{"formula": "C₄H₇O₃N", "sg": "Pc, #7", "xc": "r2SCAN+rVV10", "volume per atom [Å3/atom]": 8.9, "observed": "volume 9.25 Å³/atom (120 K, diffraction)"}
{"formula": "Bi2MgTe4", "sg": "R-3m", "xc": "r2SCAN+rVV10", "volume per atom [Å3/atom]": 33.0}
{"formula": "Ba(BF4)F", "sg": "Amm2", "xc": "DFT-r2SCAN", "volume per atom [Å3/atom]": 13.7}
{"formula": "Ge2 Mn1 Rh1 Y1", "sg": "I4̄m2, #119", "xc": "DFT-r2SCAN", "volume per atom [Å3/atom]": 17.5}